At the MS1 level, Sr$_2$LuWO$_6$ (C2/m, no. 12) shows a D(E) averaged from about 0.2 eV below to about 0.2 eV above E$_F$ of 0.347 states/eV per atom.
According to PET-OMAD-S (machine-learned potential), K2Li2SeTe (P4mm) has an elastic stiffness coefficient c$_{44}$ of 12.33 GPa, a Poisson's ratio (Voigt–Reuss–Hill average) of 0.242, a polycrystalline longitudinal sound velocity of 3.592 km/s, a polycrystalline shear wave velocity of 2.095 km/s and a θ$_D$^el of 232.4 K.
According to r²SCAN+SOC, CoPt$_3$ (Pm$\bar{3}$m, no. 221) (+3% biaxial strain in the (001) plane) (remark: doubtful: the run may have ended in a false, metastable or unconverged electronic or spin state) has a total magnetic moment per atom of 0.82 μB per atom. When unstrained Co0.25Pt0.75 (Pm-3m) is measured, the saturation moment per atom is 0.61 μB.
At the r²SCAN level, CsK$_2$AsO$_4$ (I$\bar{4}$2m, no. 121) (at 5 GPa) shows a length of lattice vector a of 6.246 Å, a cell length c of 7.400 Å, a crystal density of 4.027 g/cc and a mean distance to the closest neighbouring atom of 2.075 Å.
According to HSE, orthorhombic PtSi (Pnma, no. 62) (+2% uniaxial strain along [001]) has a D(E) averaged from about 0.2 eV below to about 0.2 eV above E$_F$ of 0.185 states/eV per atom, an E$_{strained}$ − E$_{unstrained}$ of 3.343 meV per atom and an axial stress under uniaxial loading (tensile positive) of 3.891 GPa.
According to DFT-LDA, Pb$_2$SnSTe$_2$ (P3m1, no. 156) (+1.6% biaxial strain in the (0001) plane, other dimensions held) has a lowest optical phonon frequency at Γ (imaginary shown as negative) of -42.41 cm⁻¹.
According to r²SCAN, Hf4GeSn3 (P-43m) (on the lattice of Pb4GeSn3) has a mean distance to the closest neighbouring atom of 2.813 Å and a ⟨d$_{NN}$⟩ (Hf site, 4-fold coordination) of 2.887 Å.
At the vdW-DF level, Ni$_2$SiO$_4$ spinel (+3% biaxial strain in the (111) plane) shows a volume of 10.2 Å3/atom. Experimentally, unstrained Ni2SiO4 (Fd-3m) has a volume of 9.30 Å³/atom (296 K, diffraction).
According to PET-MAD-S 1.6 (machine-learned potential), Li$_2$CsCl$_3$ (Immm, no. 71) has a volume of 24.2 Å3/atom.
According to r²SCAN+D3(BJ), GeSeS (P2/m, no. 10) has a formation enthalpy of -0.26 eV atom⁻¹.
At the r²SCAN+D3(BJ) level, Hf$_2$SnS$_2$Se$_4$ (P3m1, no. 156) (+3% biaxial strain in the (0001) plane, other dimensions held) shows a mean distance to the closest neighbouring atom of 2.655 Å, a shortest Sn–neighbor distance in the first coordination shell of 2.628 Å and a maximum first-shell bond length around tin of 2.713 Å.
According to GGA-PBEsol, Ca4AsPO (I4mm) has a formation enthalpy of -1.75 eV atom⁻¹.
At the HSE level, HfNbSi$_2$C$_4$ (P3m1, no. 156) (-2.25% biaxial strain in the (0001) plane, other dimensions held) shows a lowest optical phonon frequency at Γ (imaginary shown as negative) of 31.93 cm⁻¹.
According to DFT-LDA, PbTiF$_6$ (Fm$\bar{3}$m, no. 225) (+3% uniaxial strain along [001]) has a theoretical direct band gap of 3.941 eV.
At the GGA-PBEsol level, rhombohedral KLi₂AsBr₆ (R-3, no. 148) shows a theoretical direct band gap of 3.253 eV.
At the HSE level, NbCu$_3$ (Pm$\bar{3}$m, no. 221) (remark: without LO-TO splitting) shows a top zone-centre optical mode of 162 cm⁻¹.
According to GGA-PBEsol, SrGa$_2$B$_2$N (I4/mmm, no. 139) (at 5 GPa) has a theoretical energy gap of 0.00 eV.
According to r²SCAN, CaPdRuSi2 (I-4m2) has a volume of 16.9 Å3/atom.
According to PET-OMAD-S (machine-learned potential), ZrTa2Nb2 (C2/m) has a compression modulus of 139 GPa.
At the r²SCAN level, VCo$_3$Al$_2$ (P4/mmm, no. 123) shows a total magnetic moment per atom of 0.39 μB per atom.
At the PET-OMat-S (machine-learned potential) level, NiCuGa (Amm2, no. 38) shows a lowest optical phonon frequency at Γ (imaginary shown as negative) of 59.84 cm⁻¹.
At the r²SCAN level, CoNi$_5$ (P$\bar{6}$m2, no. 187) shows a D(E) averaged from about 0.2 eV below to about 0.2 eV above E$_F$ of 1.256 states/eV per atom, a near-E$_F$ spin polarization of -77.94 % and a largest single-site spin moment (m$_{max}$) of 1.962 μB.
At the GGA-PBEsol level, LuOF (P21/c) shows a lowest optical phonon frequency at Γ (imaginary shown as negative) of 71.10 cm⁻¹, an ε$_∞$ (isotropic average) of 3.367 and a static refractive index n(0) averaged over directions of 1.835.
At the GGA-PBEsol level, Na5H4F (R-3m) (remark: without LO-TO splitting) shows a top zone-centre optical mode of 906 cm⁻¹.